Rb2C3O3N3H (Cmcm): calculated and measured properties

### Band gap
| source | value | notes |
|---|---|---|
| r2SCAN | 5.07 eV | calculated |
| HSE06 | 6.02 eV | calculated |
| expt. | 4.96 eV | optical gap, UV absorption cut-off edge |